Computed values

r2SCAN predicts that CaHg3Sn (space group I4mm) has an atomic volume of 27 Å^3/atom.
r2SCAN predicts that Ti6IrZn (space group Pm-3, #200) has an atomic volume of 16 Å^3/atom.
r2SCAN+rVV10 predicts that CaHfN2 (space group R-3m, #166) has an atomic volume of 13 Å^3/atom.
r2SCAN gives Ti2Te (space group Pnma, #62) an atomic volume of 19 Å^3/atom.
r2SCAN predicts that Sc4TiN5 (space group Immm) has an atomic volume of 11 Å^3/atom.
r2SCAN+rVV10 predicts that Sr3Al2As4 (space group C2/c, #15) has an atomic volume of 27 Å^3/atom.
r2SCAN gives ZrRh2Si2 (space group I4/mmm, #139) an atomic volume of 15 Å^3/atom.
r2SCAN+U gives Ca12YFe3Al4Zr8Si4O48 (space group C2, #5) an atomic volume of 13 Å^3/atom.
r2SCAN gives YAu3Zn2 (space group Pnma, #62) an atomic volume of 20 Å^3/atom.
r2SCAN gives Ag2BeSnTe4 (space group I-42m, #121) an atomic volume of 30 Å^3/atom.
B3LYP gives NaMg31Ge16 (space group I-43m, #217) an atomic volume of 22 Å^3/atom.
r2SCAN gives orthorhombic monostrontium ruthenate an atomic volume of 12 Å^3/atom. In experiments on SrRuO3 (Pnma), the volume is 12.08 Å³/atom (diffraction).
r2SCAN+rVV10 gives Na2Ti2Sb2O (space group I4/mmm, #139) (spin polarization neglected) an atomic volume of 20 Å^3/atom. In the lab, Na2Ti2Sb2O (I4/mmm) shows a volume of 20.40 Å³/atom (diffraction).
r2SCAN gives SbAs2Se6 (space group C2/c, #15) an atomic volume of 26 Å^3/atom.
HSEsol gives ordered Bi3In5Te0.25Se11.75 (space group P1, #1) an atomic volume of 29 Å^3/atom.
r2SCAN+rVV10 gives FeCo4Al (space group P3m1) an atomic volume of 11 Å^3/atom.
r2SCAN predicts that Sr23NiNb4O32 (space group P1) has an atomic volume of 17 Å^3/atom.
r2SCAN gives MAB phase manganese aluminium boride an atomic volume of 10 Å^3/atom. Experimentally, it has a volume of 9.35 Å³/atom (diffraction).
r2SCAN predicts that Ca2Te3O8 (space group C2/c, #15) has an atomic volume of 19 Å^3/atom.
HSE06+D3 predicts that BiGa3(NO2)4(NO3)16 (space group I-4, #82) has an atomic volume of 13 Å^3/atom.
r2SCAN gives alpha-ThSi2-type lanthanum disilicide (space group I4_1/amd, #141) an atomic volume of 22 Å^3/atom.
r2SCAN+rVV10 predicts that Dy2SbSe (space group R-3m) has an atomic volume of 26 Å^3/atom.
r2SCAN+rVV10 gives Lu2Zr2O7 (space group P-1, #2) (spin polarization neglected) an atomic volume of 14 Å^3/atom.
r2SCAN0 predicts that Sr7MnZr8(BO3)16 (space group R-3) has an atomic volume of 12 Å^3/atom.
r2SCAN predicts that ordered MgTe0.2Se0.8 (space group I-4m2, #119) has an atomic volume of 28 Å^3/atom.
r2SCAN+rVV10 predicts that Ba3AlAs3 (space group Cmce, #64) has an atomic volume of 32 Å^3/atom. In the lab, it shows a volume of 32.33 Å³/atom (200 K, diffraction).
r2SCAN predicts that hafnium(III) nitride (space group P6_3/mmc, #194) has an atomic volume of 12 Å^3/atom. In the lab, HfN (Fm-3m) shows a volume of 11.53 Å³/atom (diffraction).
r2SCAN gives MnFe2Ge3 (space group Cmmm, #65) an atomic volume of 15 Å^3/atom.
r2SCAN predicts that Sr11PbV24O72 (space group Pm, #6) has an atomic volume of 12 Å^3/atom.
r2SCANh gives Bi23AlGe2O40 (space group P1) an atomic volume of 16 Å^3/atom.
r2SCAN+rVV10 predicts that Y3InO6 (space group R-3, #148) has an atomic volume of 14 Å^3/atom.
r2SCAN+rVV10 gives Mo32OS63 (space group P3m1, #156) an atomic volume of 18 Å^3/atom.